PET-OMat-S (machine-learned potential) predicts that monoclinic K<sub>3</sub>Na<sub>3</sub>BiSb in Cm, No. 8 has a volume of 37.7 Å³/atom.
GAM predicts that monoclinic ordered Al<sub>0.5</sub>In<sub>0.5</sub>VO<sub>4</sub> in C2/m, No. 12 has a volume of 12.7 Å³/atom.
rev-vdW-DF2 gives monoclinic OsHBr<sub>6</sub> in C2/m, No. 12 a volume of 26.2 Å³/atom.
DFT-LDA gives cubic germanium(II) telluride in Fm-3m, No. 225 a volume of 25.0 Å³/atom. As measured, GeTe (Fm-3m) has a volume of 26.81 Å³/atom (diffraction).
r²SCAN gives hexagonal Mg<sub>6</sub>RhBi<sub>2</sub> in P-62m, No. 189 a volume of 22.8 Å³/atom.
PET-MAD-S 1.6 (machine-learned potential) gives L12 TiPt<sub>3</sub> in Pm-3m, No. 221 a volume of 15.0 Å³/atom. Experimentally, it has a volume of 14.80 Å³/atom (diffraction).
r²SCAN gives orthorhombic LaPtSiGe in Amm2, No. 38 a volume of 20.4 Å³/atom.
GGA-PBEsol predicts that triclinic Mg<sub>2</sub>Zn<sub>3</sub>S<sub>3</sub>O<sub>2</sub> in P1, No. 1 has a volume of 16.3 Å³/atom.
PET-OMat-S (machine-learned potential) gives monoclinic Y<sub>6</sub>BiSe<sub>5</sub> in C2/m, No. 12 a volume of 25.3 Å³/atom.
N12 gives rhombohedral Sr<sub>3</sub>In<sub>4</sub>O<sub>9</sub> in R32, No. 155 a volume of 14.5 Å³/atom.
r²SCAN gives Ni3Al2ZnGa in C2/m a volume of 13.1 Å³/atom.
MACE-MPA-0 (machine-learned potential) gives tetragonal MnGa<sub>3</sub> in P4<sub>2</sub>/mnm, No. 136 a volume of 16.7 Å³/atom.